* γ-copper(I) iodide: PET-OMAD-S (machine-learned potential) Hill shear modulus 15.21 GPa, Young's modulus (Voigt–Reuss–Hill average) 41.34 GPa, elastic modulus C$_{11}$ 60.06 GPa, elastic modulus C$_{12}$ 43.18 GPa, elastic modulus C$_{44}$ 22.56 GPa, polycrystalline Poisson's ratio ν (Hill average) 0.359; vs measured: C11 45.1 GPa (sphalerite), C12 30.7 GPa (sphalerite), C44 18.2 GPa (sphalerite)
* tetragonal Al$_4$PAsSb$_2$ (I$\bar{4}$2m): PET-OMat-S+D3(BJ) (machine-learned potential) elastic modulus C$_{44}$ 44.31 GPa, polycrystalline Poisson's ratio ν (Hill average) 0.278, empirically predicted hardness H$_V$ 5.196 GPa, longitudinal sound velocity v$_l$ (polycrystalline) 5.441 km/s, isotropic aggregate V$_S$ 3.015 km/s, Debye characteristic temperature from elastic data 341.6 K
* trigonal H$_2$CdO$_2$ (P$\bar{3}$m1): PBE+D3(BJ) harmonic mean of the directional hole effective masses 1.167 m_e, Hill shear modulus 23.08 GPa, Young's modulus (Voigt–Reuss–Hill average) 59.60 GPa, elastic modulus C$_{11}$ 108.4 GPa, elastic modulus C$_{12}$ 52.91 GPa
* trigonal InAlN$_2$ (P3m1): PET-OMAD-S (machine-learned potential) Hill shear modulus 70.64 GPa, Young's modulus (Voigt–Reuss–Hill average) 184.6 GPa, elastic modulus C$_{11}$ 252.6 GPa, elastic modulus C$_{12}$ 115.1 GPa, elastic modulus C$_{13}$ 94.34 GPa, elastic modulus C$_{33}$ 325.2 GPa
* NaZnAs (P4/nmm), -0.75% biaxial strain in the (001) plane: DFT-PBEsol (remark: without LO-TO splitting) highest phonon wavenumber at q = 0 (without LO–TO splitting) 228 1/cm
* CuAu-ordered InGaSb$_2$: DFT (LDA) (remark: doubtful: it includes the strain energy of another functional's geometry) excess enthalpy over a mechanical mixture of F$\bar{4}$3m GaSb and F$\bar{4}$3m InSb 15.59 meV per atom
* hexagonal AgScO$_2$ (P6$_3$/mmc), in the AgGaO$_2$ lattice: DFT-r2SCAN calculated direct gap E$_g$,dir 2.980 eV
* cassiterite (tin dioxide): HSE06@PBE calculated direct gap E$_g$,dir 2.749 eV; vs measured: band gap 3.5 eV (rutile)
* L12 Ni$_3$Ge (Pm$\bar{3}$m), at p = 8 GPa: DFT-PBEsol V/N 11 Å^3/atom
* cubic ScPt$_2$Ga (Fm$\bar{3}$m): PET-OMat-S (machine-learned potential) (remark: without LO-TO splitting) highest phonon wavenumber at q = 0 (without LO–TO splitting) 230 1/cm
* tetragonal NbW$_2$ (I4/mmm): DFT-r2SCAN basal-plane ρλ 9.118 10⁻¹⁶ Ω m², ρ × λ parallel to the c axis 11.20 10⁻¹⁶ Ω m²
* rhombohedral AlTiCN (R3m): DFT-PBEsol (remark: doubtful) intrinsic resistivity at 300 K 91 μΩ cm
* trigonal Ru$_2$Pt (P$\bar{3}$m1): r²SCAN+rVV10 calculated E$_g$ 0.0 eV
* tetragonal InPS$_4$ (I$\bar{4}$): HSE06@PBE calculated E$_g$ 3.4 eV; vs measured: band gap 3.44 eV
* BeHg3S4 (P-43m): DFT-PBEsol (remark: doubtful) static relative permittivity 20
* tetragonal Zn$_2$SSe (P$\bar{4}$m2), (001) in-plane biaxial strain of +4.5%, no out-of-plane cell relaxation: PBE0@PBE calculated direct gap E$_g$,dir 3.055 eV
* zinc-blende CdSe (F-43m): PBE+D3 calculated direct gap E$_g$,dir 0.574 eV; vs measured: band gap 1.67 eV (zincblende)
* NaCl-type potassium hydride: DFT-PBE B$_0$ 14 GPa; vs measured: bulk modulus 15.6 GPa (powder, high-pressure X-ray diffraction)
* trigonal BeMgZnTe$_3$ (P3m1): DFT-PBE calculated E$_g$ 1.7 eV
* trigonal InGaN$_2$ (P3m1): DFT (LDA) V/N 13 Å^3/atom
* zinc oxide (ZnO), (0001) in-plane biaxial strain of +2%, no out-of-plane cell relaxation: DFT-PBEsol avg. NN distance r$_{NN}$ 1.997 Å, minimum distance from Zn to its nearest neighbors 1.997 Å, maximum distance from Zn to its first-shell neighbors 2.002 Å
* rock-salt rubidium bromide (Fm$\bar{3}$m): HSE06@PBE calculated E$_g$ 5.5 eV; vs measured: band gap 7.4 eV (rocksalt)
* rhombohedral NaNbN$_2$ (R$\bar{3}$m): DFT-PBEsol (remark: doubtful) harmonic mean of the directional hole effective masses 0.313 m_e
* SiO2 (Cc), at 3 GPa: Vashishta (force field) V/N 13 Å^3/atom; vs measured: SiO2 (Cc) at ambient pressure: volume 14.74 Å³/atom (diffraction)